First-principles data

Crystal & Space group & lab value & Functional & Result \\
\hline
TlMgF$_3$ & Pm$\bar{3}$m & - & HSE06 & calculated E$_g$ (direct) 5.35 eV; calculated band gap in the presence of spin-orbit coupling 4.99 eV \\
La$_5$YF$_{18}$ & C2 & - & PBEsol & calculated E$_g$ (direct) 6.35 eV \\
Pb$_2$SnCl$_6$ & P$\bar{6}$2m & - & HSE06 & calculated E$_g$ (direct) 3.00 eV \\
Ga$_3$Sb$_2$As & Cmc2$_1$ & - & HSE06 & calculated E$_g$ (direct) 0.95 eV \\
LiSr$_2$AgSb$_2$ & Pmmn & - & HSE06 & calculated E$_g$ (direct) 0.95 eV \\
AcGaO$_3$ & Cmcm & - & HSE06 & calculated E$_g$ (direct) 4.16 eV; crystallographic density D$_x$ 7.14 g cm⁻³; formation energy ΔE$_{cp}$ relative to the most competing phases 62 meV per atom \\
CuNbN$_2$ & R$\bar{3}$m & - & HSE06 & calculated E$_g$ (direct) 1.46 eV \\
Cs$_2$TiO$_3$ & Cmcm & - & HSE06 & calculated E$_g$ (direct) 5.14 eV \\
HgAsO3 & P-31m & - & HSE06 & calculated E$_g$ (direct) 2.92 eV; crystallographic density D$_x$ 6.85 g cm⁻³; formation energy ΔE$_{cp}$ relative to the most competing phases -35 meV per atom \\
K$_2$Na$_3$Au$_5$H$_{15}$ & C2/m & - & HSE06 & calculated E$_g$ (direct) 1.34 eV \\
Be$_{10}$P$_2$Se$_7$ & P3m1 & - & HSE06 & calculated E$_g$ (direct) 2.70 eV \\
CsCuCdS2 & I-4m2 & - & HSE06 & calculated E$_g$ (direct) 2.40 eV \\
KLaSe$_3$ & Pmmn & - & HSE06 & calculated E$_g$ (direct) 2.27 eV \\
Li2Mo2O7 & C2/m & - & HSE06 & calculated E$_g$ (direct) 4.46 eV \\
TlLaGeS$_4$ & P2$_1$ & - & HSE06 & calculated E$_g$ (direct) 3.22 eV; calculated band gap in the presence of spin-orbit coupling 3.05 eV \\
TlSbS$_4$ & P4/nbm & - & HSE06 & calculated E$_g$ (direct) 1.16 eV \\
Pb$_2$(BF$_4$)F$_3$ & P31m & - & HSE06 & calculated E$_g$ (direct) 5.45 eV \\
LiSrAs & Pnma & - & HSE06 & calculated E$_g$ (direct) 1.71 eV; crystallographic density D$_x$ 4.06 g cm⁻³; formation energy ΔE$_{cp}$ relative to the most competing phases -62 meV per atom \\
Cs2SbI5 & P4/mmm & - & HSE06 & calculated E$_g$ (direct) 0.63 eV \\
AgMoO$_2$(AsO$_4$) & Pna2$_1$ & - & HSE06 & calculated E$_g$ (direct) 3.34 eV \\
Li2Zr(CN2)3 & R-3c & - & HSE06 & calculated E$_g$ (direct) 3.45 eV \\
LiLa2HO3 & Immm & - & r2SCAN+rVV10 & calculated E$_g$ (direct) 3.09 eV \\
CsAg$_2$PS$_4$ & I222 & - & r2SCAN+rVV10 & calculated E$_g$ (direct) 1.80 eV \\
Cs$_2$BrCl$_5$ & P2$_1$/m & - & HSE06 & calculated E$_g$ (direct) 4.15 eV; crystallographic density D$_x$ 2.92 g cm⁻³ \\
NbO$_2$F & Cc & NbO2F (alloy, Pm-3m): band gap 3.1 eV (diffuse reflectance) & HSE06 & calculated E$_g$ (direct) 4.11 eV \\
LiN$_3$ & C2/m & - & r2SCAN & calculated E$_g$ (direct) 4.62 eV \\
Cd$_7$In$_2$Te$_{10}$ & C2 & - & HSE06+D3 & calculated E$_g$ (direct) 1.65 eV; crystallographic density D$_x$ 5.98 g cm⁻³ \\
Cd$_4$Al$_6$O$_{12}$Se & I$\bar{4}$3m & - & HSE06 & calculated E$_g$ (direct) 4.11 eV \\
vacancy-ordered double perovskite K$_2$HfCl$_6$ & - & - & HSE06 & calculated E$_g$ (direct) 5.34 eV \\
InSeBr & C2/m & - & HSE06 & calculated E$_g$ (direct) 2.37 eV \\
FeZrTe & F-43m & - & HSE06 & calculated E$_g$ (direct) 2.54 eV \\
perite PbBiO$_2$Cl & - & optical gap 2.45 eV (at an unstated temperature, by diffuse reflectance, on a powder) & r2SCAN+rVV10 & calculated E$_g$ (direct) 2.48 eV \\